r²SCAN predicts that Ag5 In2 O6 in P-31m has a density ρ of 7.82 g cm⁻³, an E_coh per atom of 3.58 eV/atom and a N(E_F) of 0.45 per eV per atom.
When Cs2AgInBr6 (Fm-3m) is measured, the optical gap is 2.36 eV (powder, diffuse reflectance). HSEsol gives double perovskite caesium silver indium bromide in Fm-3m a calculated min. direct gap of 1.25 eV, a density ρ of 4.93 g cm⁻³ and an energy above the convex hull of competing phases of 5 meV per atom.